ilmenite CdSnO3 in R-3 by SevenNet-0 (machine-learned potential) → volume 13.6 Å³/atom
rhombohedral ScInO₃ in R3c by hybrid DFT (HSE06) → theoretical band gap 4.45 eV
orthorhombic AgNaSe in Pnma by PET-OMat-S (machine-learned potential) → energy of formation -0.63 eV/atom
full-Heusler FeCo₂Ge by DFT (PBEsol) → mean Fermi velocity 2.548 10⁵ m/s, largest spin moment on one atom 2.752 μB, Drude plasma energy (mean over directions) 5.940 eV, resistivity times mean free path, ρλ (mean over directions) 8.336 10⁻¹⁶ Ω m²
trigonal YLuAl₂O₆ in P-3m1, +3.6% [0001] uniaxial strain, lateral dimensions fixed by SCAN → hole mass (harmonic mean over directions) 1.319 m_e, energy relative to the unstrained cell 12.62 meV/atom, uniaxial stress, positive in tension 9.717 GPa
orthorhombic HfSnO₄ in Cmmm, [001] axis strained uniaxially by -0.5% by DFT (PBE) → lattice constant a 6.860 Å, lattice constant b 6.907 Å, lattice constant c 3.206 Å, density 7.896 g/cm³, mean distance to the nearest neighbour 2.089 Å, shortest distance from Hf to its first shell of neighbours 2.083 Å
hexagonal bismuth tellurium chloride in P6₃mc, +2% biaxial strain in (0001), no Poisson relaxation by revPBE+D3(BJ) → theoretical smallest direct gap 1.119 eV; vs measured: BiTeCl (P63mc): band gap = 0.77 eV (an absorption edge that doping may raise slightly, at 5 K, by infrared transmission, on thin flakes)
tetragonal TaAl in P4/mmm, constrained to the VAl lattice by DFT (PBE) → density of states within about 0.2 eV of the Fermi level 0.319 states/eV per atom, elastic constant C11 589.1 GPa, elastic constant C12 93.06 GPa, elastic constant C13 212.8 GPa, elastic constant C33 382.2 GPa, elastic constant C44 174.1 GPa
Mn2Fe2CoNi3 in P4mm, +3% biaxial strain in the (001) plane, other dimensions held by PET-OMat-S (machine-learned potential) → energy relative to the unstrained cell 12.43 meV/atom, mean in-plane stress, positive in tension 4.247 GPa
rhombohedral perovskite potassium metaniobate, starting from the R3c structure by DFT (PBE) → energy of formation -2.56 eV/atom; vs measured: KNbO3 (orthorhombic perovskite, Amm2): formation enthalpy = -1336 kJ/mol, or -2.769 eV/atom (powder, 298 K, oxide melt solution calorimetry with thermochemical cycle)
trigonal Ge₂SbGaTe₅ in P3m1 by rev-vdW-DF2 → volume 28.4 Å³/atom
orthorhombic disilver chromate in Cmcm by DFT (r2SCAN) → volume 13.8 Å³/atom; vs measured: Ag2CrO4 (Pnma): volume = 13.99 Å³/atom (diffraction)
TiPdAgIn in F-43m by PET-MAD-S 1.6 (machine-learned potential) → lowest optical phonon at the zone centre (negative if imaginary) 127.9 cm⁻¹
FeTaO4 in Cmmm by DFT (r2SCAN) (remark: not the ground state) → density 7.460 g/cm³, mean distance to the nearest neighbour 1.986 Å, lattice constant a 6.542 Å, lattice constant b 6.704 Å, lattice constant c 3.053 Å, shortest distance from Fe to another atom 2.006 Å
rhombohedral BiSb₃STe₅ in R3m by DFT (LDA) → volume 30.2 Å³/atom
triclinic Ca₂MgH₄P₂O₁₀ in P-1, (001) biaxial strain, ε = +2% by vdW-DF-C09 (remark: doubtful) → hole mass (harmonic mean over directions) 3.106 m_e
TaSi2CGe2 in P3m1 by PET-OMAD-S (machine-learned potential) → elastic constant C11 153.6 GPa, elastic constant C12 98.64 GPa, elastic constant C13 33.73 GPa, elastic constant C33 96.36 GPa, elastic constant C44 0.01 GPa
wurtzite gallium monoarsenide by MACE-MPA-0 (machine-learned potential) → shear modulus (Hill average) 31.75 GPa, Young's modulus (Hill average) 82.06 GPa, elastic constant C11 110.8 GPa, elastic constant C12 50.31 GPa, elastic constant C13 32.57 GPa, elastic constant C33 140.6 GPa; vs measured: GaAs (F-43m): shear modulus = 46.6 GPa; GaAs (zincblende, F-43m): Young's modulus = 120 GPa
orthorhombic TiNbSi₂ in Immm by optB88-vdW (remark: doubtful: it includes the strain energy of another functional's geometry) → energy of formation -0.37 eV/atom
rhombohedral Ru₄Ge₃Si in R3, (0001) biaxial strain, ε = +2% by DFT (PBE) (remark: doubtful: the gap is so narrow that the bands may be crossed or inverted) → theoretical smallest direct gap 0.203 eV
O3-nickel(IV) oxide, (0001) biaxial strain, ε = +2.4% by DFT (LDA) (remark: doubtful) → mean electron mass 1.03 m_e
cubic Au₂Pb in Fd-3m, (110) biaxial strain, ε = +2.4% by DFT (LDA) (remark: without LO-TO splitting) → top optical phonon 201 cm-1
rhombohedral Nb₂CSi in R-3m, constrained to the Mo₂CSi lattice by DFT (PBEsol) → density of states within about 0.2 eV of the Fermi level 0.664 states/eV per atom, mean Fermi velocity 4.951 10⁵ m/s
tetragonal Hf₂Ag in I4/mmm by DFT (PBEsol) → theoretical band gap 0.00 eV